Calculated properties

- TaC, (110)-cut slab, about 10 Å thick, with Nb for the outermost Ta: WC vacuum work function 3.86 eV
- Rh, (111)-cut slab, about 11 Å thick, with Au for the outermost Rh: LDA vacuum work function 5.39 eV
- rhombohedral CoCu3Al2 in No. 166, (11-20)-oriented surface, 3.9 Å film: PBEsol vacuum work function 4.46 eV
- B2 NiAl in No. 221, (110)-oriented surface, 8.1 Å film: PBEsol vacuum work function 4.85 eV [lab value: work function 4.81 eV (CsCl structure (B2), (110) face, photoemission low-energy cutoff)]
- tetragonal WAs in No. 109, (110)-oriented surface, 3.5 Å film: AM05 vacuum work function 4.35 eV
- FeB-type YNi in Pnma, (001) surface, 5.4 Å film: PBE vacuum work function 2.98 eV
- InAu2Bi in P-6m2, (11-20) surface, 6.6 Å film: PBEsol vacuum work function 4.42 eV
- BP, (110)-cut slab, about 10 Å thick, with Sb for the outermost P: PBE vacuum work function 3.98 eV